Simulation summary

Calculations on alpha-diniobium carbide (Pnma) with OFR2 yield a lattice constant a of 10.951 Å, a lattice constant b of 3.086 Å and a lattice constant c of 4.962 Å.
With LAK, we obtain for InGdBa2Se5 (Cmc2_1) a lattice constant a of 4.358 Å, a lattice constant b of 19.361 Å and a lattice constant c of 13.630 Å. Experimentally, it has a = 4.269, b = 18.79, c = 13.269 Å (153 K, diffraction, on the paper's own axes).
With HSEsol, we obtain for Ni2Si (Pnma) an elastic constant C33 of 397 GPa, an elastic constant C44 of 70.7 GPa and an elastic constant C66 of 100 GPa.
Calculations on bixbyite-type thulium(III) sulfide (at the r2SCAN geometry) with r²SCANh (remark: 4f levels left out) yield a computed least direct gap of 3.22 eV.
With HSEsol, we obtain for rocksalt strontium telluride (Fm-3m) a computed least direct gap of 3.16 eV. Experiment gives it a smallest direct gap of 3.6 eV (optical spectroscopy).
Calculations on Ti2Na2As2O (I4/mmm) with r²SCAN0 yield a spin moment of Ti of 0.75 μB.
Calculations on BiBa6B3S12 (P2_1/c) with HSE06, corrected for spin-orbit coupling yield a computed band gap of 3.1 eV.
Calculations on cuprous chromite (CuCrO2) (R-3m) with HSE06 hybrid DFT yield a formation energy of -1.7 eV/atom. Measurements on it find a formation enthalpy of -670.8 kJ/mol (delafossite 3R, powder, 298 K, third-law analysis of literature emf data with measured heat capacity).